DFT results

TM gives Mg3ZnSe2Te2 [R3m] an E$_{form}$ of -0.9 eV atom⁻¹.
HSE06 predicts that Cu3In [Pm-3m] has a DOS within ~0.2 eV of E$_F$ of 0.222 states/eV per atom and a mean Fermi velocity ⟨v$_F$⟩ of 14.41 10⁵ m/s.
vdW-DF2 gives KBrCl2 [R-3m] a bulk modulus B of 16 GPa.
PET-MAD-S 1.6 (machine-learned potential) gives Sc4BiTe4 [C2/m] an E$_{form}$ of -1.3 eV atom⁻¹.
PBEsol+SOC predicts that ErPt$_5$ [No. 191] (remark: doubtful) has a DOS within ~0.2 eV of E$_F$ of 1.659 states/eV per atom.
r2SCAN+rVV10 gives spinel MgV2O4 [Fd-3m] (remark: not the ground state) an atomic volume of 10 Å³/atom. In the lab, it shows a volume of 10.66 Å³/atom (diffraction).
PBEsol+U gives ScAuO$_2$ [No. 166] an elastic stiffness coefficient c$_{13}$ of 121.8 GPa, an elastic stiffness coefficient c$_{33}$ of 393.9 GPa, an elastic stiffness coefficient c$_{44}$ of 16.33 GPa, a polycrystalline Poisson's ratio ν (Hill average) of 0.375, a polycrystalline longitudinal sound velocity of 5.036 km s⁻¹ and a polycrystalline transverse sound velocity of 2.253 km s⁻¹.
r2SCAN+D3(BJ) gives SnZrS$_3$Se [No. 8] a lowest optical-branch frequency at the BZ center (negative for an imaginary mode) of 48.72 cm^-1.
PBEsol gives WRuAl [No. 151] a calculated energy gap of 0.0 eV.
PET-OMat-S (machine-learned potential) gives SrZnO$_2$ (strontium zinc oxide) [No. 166] an atomic volume of 14 Å³/atom. Experimentally, SrZnO2 (Pnma) has a volume of 13.90 Å³/atom (diffraction).
HSE06+D3 gives AsSeCl [P3m1] (-1.5% biaxial strain in the (0001) plane) a cell length a of 3.640 Å, a c lattice constant of 6.224 Å, a crystal density of 4.402 g/cc, a ⟨d$_{NN}$⟩ of 2.600 Å, a distance from selenium to the closest atom in its first coordination shell of 2.557 Å and a longest Se bond length in the first coordination shell of 2.557 Å.
HSE06 predicts that Cu$_2$Co$_2$PtNi [No. 123] has a calculated energy gap of 0.0 eV.